* Y₂InPb₅ in I4/mmm: GGA-PBEsol (remark: doubtful: it includes the strain energy of another functional's geometry) E_form -0.34 eV per atom
* Mg₁₀GaBi in C2: GGA-PBE (remark: doubtful: the k-mesh, or the interpolation on it, may be too coarse) N(E) within ~0.4 eV of EF 0.427 states/eV per atom
* TaP in P6̄m2, +1.2% biaxial strain parallel to (0001): LDA mean atomic volume 15.4 Å³ per atom
* KInClBr in P4mm: GGA-PBE calculated Eg 2.52 eV
* 2H-WSe₂ in P6₃/mmc: r²SCAN+D3(BJ) calculated min. direct gap 1.613 eV [experiment: smallest direct gap 1.62 eV (spectroscopic ellipsometry)]
* BiTeI, sheet: PBEsol+D3 calculated min. direct gap 1.933 eV
* rutile HfO₂: GGA-PBE mean atomic volume 12.5 Å³ per atom [experiment: HfO2 (P21/c): volume 11.53 Å³/atom (diffraction)]
* Sc₂LuAlO₆ in P6̄m2, under an applied pressure of 1.5 GPa: r²SCAN0 calculated min. direct gap 6.378 eV
* GaAl₆N₇ in R3m: GGA-PBEsol CBM effective mass 0.38 m₀
* CdMgSTe in P3m1: LDA (VWN) calculated Eg 0.45 eV
* MoSTe in R3m: PET-OMAD-S+D3(BJ) (machine-learned potential) (remark: without LO-TO splitting) highest optical phonon frequency at Γ 427 cm-1
* WC-type NbN in P6̄m2, -0.8% biaxial strain parallel to (101̄0): WC N(E) within ~0.2 eV of EF 0.119 states/eV per atom
* RuGe in Pm3̄m, -2.4% strain applied along the [001] axis: GGA-PBEsol frequency of the lowest Γ-point optical mode (negative values denote imaginary frequencies) 176.0 cm-1
* HfGe₂Si₃N₈ in Pm, +1.6% equibiaxial strain in (100), other strain components zero: GGA-PBEsol strain energy 7.449 meV per atom, mean in-plane stress σ∥ (positive = tensile) 6.063 GPa
* La₂TiCoS₆ in Fm3̄m: GGA-PBEsol lattice parameter a 9.103 Å, calculated density 5.080 g/cm^3, mean distance to the closest neighbouring atom 2.426 Å
* c-BAs, -2.4% equibiaxial strain in (001), other strain components zero: PET-OMat-S (machine-learned potential) strain energy 17.27 meV per atom, mean in-plane stress σ∥ (positive = tensile) -8.621 GPa